First-principles data

compound  symmetry  case  theory  calculated direct gap Eg,dir [eV]  experimental value
orthorhombic Ga2AlAs3  Imm2  (001) in-plane biaxial strain of -0.8%  GGA-PBEsol  0.895  -
trigonal In3GaSe4  P3m1  (0001) in-plane biaxial strain of -2%  HSE06@PBE  1.361  -
corundum-type Lu2S3  -  -  HSE06@PBE  3.945  -
orthorhombic BaSrHfZrO6  Pmmm  uniaxial [001] strain of +0.5%  B3LYP  5.402  -
GaAl2N3  P-3m1  -1.2% biaxial strain in the (0001) plane  mBJ  4.110  GaAl2N3 (alloy, P63mc): band gap = 4.87 eV (film, optical transmittance and reflectance)
tetragonal CaLaAlO4  I4mm  ε_biax = +3% in the (110) plane, all other strains zero  r²SCAN  3.773  -
trigonal BaZnO2  P3_121  (0001) in-plane biaxial strain of +1.5%  HSE06@PBE  3.844  -
monoclinic Ba2TeO5  C2/c  -  PW91  2.516  -
triclinic Al5InWO12  P1  (001) in-plane biaxial strain of -0.5%  HSE06@PBE  4.816  -
monoclinic AlB7N8  Cm  pressurized to 2 GPa  HSE06@PBE  3.607  -
rhombohedral CdZnTe2  R3m  pressurized to 1 GPa  PBE0@PBE  2.120  -
tetragonal SnGe4Te5  I4/mmm  -  GGA-PBE  0.210  -